DFT results

Co2Si6V (#164)
functional: MACE-MPA-0 (machine-learned potential)
mean atomic volume: 14 Å^3/atom

BaGeSi (#160)
functional: PBE+D3
mean atomic volume: 28 Å^3/atom

chalcopyrite GeMgP2
functional: PET-MAD-S 1.6 (machine-learned potential)
mean atomic volume: 22 Å^3/atom

alpha-Bi
functional: PBEsol
mean atomic volume: 34 Å^3/atom
lab value: volume = 34.99 Å³/atom (4 K, diffraction)

CoNi2RuSi8 (#160)
functional: GFN1-xTB (tight binding)
mean atomic volume: 15 Å^3/atom

RuO2 (P42/mnm)
functional: PBEsol
mean atomic volume: 10 Å^3/atom
lab value: volume = 10.46 Å³/atom (diffraction)

paraelectric hexagonal MnO3Y (#194), ε_biax = -1% in the (10-10) plane
functional: PET-OMat-S (machine-learned potential)
mean atomic volume: 13 Å^3/atom
lab value: unstrained MnO3Y (P63cm): volume = 12.49 Å³/atom (diffraction)

orthorhombic GeS
functional: rVV10
mean atomic volume: 22 Å^3/atom
lab value: volume = 20.54 Å³/atom (diffraction)

AsPdSe (#71), under 20 GPa
functional: PBE+D3(BJ)
mean atomic volume: 16 Å^3/atom
lab value: AsPdSe (P213) at ambient pressure: volume = 18.87 Å³/atom (diffraction)

ordered W0.5Mo0.5O3 (#31), ε_biax = +2% in the (010) plane
functional: r2SCAN+rVV10
mean atomic volume: 12 Å^3/atom

FeCoNi (Imm2)
functional: PBE
mean atomic volume: 11 Å^3/atom

β-Sn (#141), ε_biax = -1% in the (001) plane
functional: PBE
mean atomic volume: 28 Å^3/atom
lab value: unstrained Sn (I41/amd): volume = 27.05 Å³/atom (diffraction)

ordered Zr0.5Ti0.5O2 (#119), ε_biax = +0.8% in the (001) plane
functional: PET-OMAD-S (machine-learned potential)
mean atomic volume: 13 Å^3/atom

ordered Ge0.75Si0.25 (#115), ε_biax = -3% in the (100) plane
functional: Tersoff (force field)
mean atomic volume: 21 Å^3/atom

CdZnO2 (P3m1)
functional: PBE
mean atomic volume: 14 Å^3/atom

δ-AuSn (P63/mmc)
functional: PET-OMAD-S (machine-learned potential)
mean atomic volume: 22 Å^3/atom
lab value: volume = 22.35 Å³/atom (diffraction)

GeO8SiW2 (#12)
functional: PET-MAD-S 1.6 (machine-learned potential)
mean atomic volume: 10 Å^3/atom

TiZrTe4 (P2/m)
functional: rev-vdW-DF2
mean atomic volume: 28 Å^3/atom

ZrPbSi3Ge5 (P1)
functional: PBEsol
mean atomic volume: 21 Å^3/atom

BaBiNaO6Ti (#216)
functional: LDA
mean atomic volume: 13 Å^3/atom

Al2NP (#160), -0.5% strain applied along the [1-100] axis
functional: r2SCAN
mean atomic volume: 15 Å^3/atom

CInNZr (#123)
functional: SevenNet-0 (machine-learned potential)
mean atomic volume: 13 Å^3/atom

CuInO2 (#194)
functional: AM05
mean atomic volume: 14 Å^3/atom
lab value: CuInO2 (R-3m): volume = 13.60 Å³/atom (diffraction)

AlAuP2Pt10 (#47), ε_biax = +1.5% in the (001) plane
functional: MACE-MPA-0 (machine-learned potential)
mean atomic volume: 16 Å^3/atom

Hf3O8Sn (#115)
functional: SevenNet-0 (machine-learned potential)
mean atomic volume: 12 Å^3/atom

B6Ni20Sn3 (#225), -3% strain applied along the [111] axis
functional: r2SCAN
mean atomic volume: 10 Å^3/atom
lab value: unstrained B6Ni20Sn3 (Fm-3m): volume = 10.26 Å³/atom (diffraction)

face-centered cubic Au, under 4 GPa
functional: MACE-MPA-0 (machine-learned potential)
mean atomic volume: 18 Å^3/atom
lab value: Au (Fm-3m) at ambient pressure: volume = 16.96 Å³/atom (diffraction)

Magnéli phase V5O9 (P-1), +0.8% biaxial strain in the (001) plane
functional: PET-OMat-S (machine-learned potential)
mean atomic volume: 11 Å^3/atom
lab value: unstrained V5O9 (P-1): volume = 10.00 Å³/atom (diffraction)

CaSrZr2O6 (Amm2)
functional: rigid-ion Morse (force field)
mean atomic volume: 14 Å^3/atom

CN2Nb2V (#5)
functional: PBEsol
mean atomic volume: 10 Å^3/atom

AlB3P4 (P-43m)
functional: PBEsol
mean atomic volume: 14 Å^3/atom

AlGaN2 (P3m1)
functional: PBE
mean atomic volume: 11 Å^3/atom